How well do first-principles methods describe C7H8O5 (C2/c)?

Volume
- calculated, r²SCAN+rVV10: 8.63 Å³/atom
- measured: 9.26 Å³/atom (diffraction)